Formula & Space group & Case & expt. & Theory & Remark & Result \\
\hline
CuNiSi$_2$Zr & No. 119 & - & - & HISS & - & electronic DOS in a window of about ±0.2 eV centered on the Fermi energy 0.180 states/eV per atom; shear modulus (VRH average) 102.5 GPa; Young's modulus E in the Hill approximation 258.0 GPa; c$_{11}$ 282.0 GPa; c$_{12}$ 112.8 GPa; c$_{13}$ 129.5 GPa \\
Cu$_2$F$_5$OP & No. 44 & - & - & GGA-PBEsol & without LO-TO splitting & highest optical phonon frequency at Γ 890 cm-1 \\
ZrIrRhIn & I-4m2 & - & - & rSCAN & - & cell volume per atom 17 Å³/atom \\
WCo2Ni & P4/mmm & on the lattice of TiCo2Ni & - & GGA-PBEsol & - & computed E$_g$ 0.0 eV \\
NbVW & P-3m1 & +5.4% shear strain between [0001] and [1-100] & - & r²SCAN & - & mean nearest-neighbour (NN) spacing 2.680 Å; min. Nb–1NN distance 2.667 Å; distance from Nb to its farthest first-shell neighbor 3.228 Å \\
K$_2$MgSe$_4$Zn$_2$ & No. 12 & - & - & GGA-PBEsol & - & ΔE$_f$ -1.0 eV atom⁻¹ \\
Mo$_2$Se$_2$Te$_4$W & No. 156 & -1% biaxial strain in the (0001) plane & - & DFT-LDA & - & computed E$_g$ 0.6 eV \\
Ni$_2$ScZr & No. 225 & on the lattice of ScZrRu2 & - & GGA-PBEsol & - & magnetic moment per atom 0.0 μB/atom \\
yttrium orthoaluminate (YAlO$_3$) & No. 62 & +1.2% uniaxial strain along [100] & unstrained YAlO3 (Pnma): refractive index = 1.95; unstrained YAlO3 (orthorhombic distorted perovskite (Pbnm), Pnma): electronic permittivity = 3.625 (single crystal, along b, 300 K, spectroscopic ellipsometry) & GGA-PBEsol & - & min. optical phonon freq. at Γ (imag. as negative) 129.0 cm-1; mean clamped-ion dielectric constant 4.149; mean long-wavelength refractive index 2.037 \\
MgCuP & P4/nmm & - & - & MACE-MPA-0 (machine-learned potential) & - & highest phonon frequency at q = 0 for the cell used in the calculation 317.3 cm-1 \\
Mg3Se2Te & Imm2 & - & - & r²SCAN & - & cell volume per atom 29 Å³/atom \\
KNO$_5$Zr & No. 15 & - & - & SevenNet-l3i5 (machine-learned potential) & without LO-TO splitting & highest optical phonon frequency at Γ 959 cm-1 \\
LiO$_2$Ta & No. 194 & - & - & GGA-PBEsol & - & harmonic mean of the directional hole effective masses 0.652 m₀; shear modulus (VRH average) 113.9 GPa; Young's modulus E in the Hill approximation 279.7 GPa; c$_{11}$ 478.5 GPa; c$_{12}$ 119.0 GPa \\
Cu$_2$LaNi$_3$ & No. 191 & - & - & optB88-vdW & - & electronic DOS in a window of about ±0.2 eV centered on the Fermi energy 0.590 states/eV per atom \\
SSeSn & No. 156 & - & - & rVV10 & - & min. optical phonon freq. at Γ (imag. as negative) 21.18 cm-1 \\
LiNiSi$_2$Y & No. 119 & - & - & GGA-PBEsol & - & cell volume per atom 15 Å³/atom \\